| formula | space group | method | volume per atom [Å3/atom] | measured |
|---|---|---|---|---|
| WYBaCsO6 | F-43m | r2SCAN | 15.1 | - |
| NiPb8Si6O21 | R-3c | r2SCAN | 14.6 | - |
| TiCoTe | F-43m | r2SCAN | 17.0 | - |
| ZnRh2LiCs2As2Se2 | P-4m2 | r2SCAN | 24.8 | - |
| Be2ScC2 | P-3m1 | optB86b-vdW | 9.1 | - |
| Ga2Au2Ba | I4/mmm | r2SCAN+rVV10 | 22.7 | - |
| Ca5Tm10H4O10F16 | P-3m1 | r2SCAN | 12.6 | - |
| Al2SrLi | Cmcm | r2SCAN+rVV10 | 23.6 | - |
| NbLiO3 | P63 | HSE06 | 9.9 | NbLiO3 (R3c): volume 10.62 Å³/atom (diffraction) |
| Bi3Au2 | P63/mmc | r2SCAN+rVV10 | 27.0 | - |
| ZnInGaAsPS | Cm | r2SCAN | 22.7 | - |
| Ba2C12HF | P-6m2 | r2SCAN | 11.4 | - |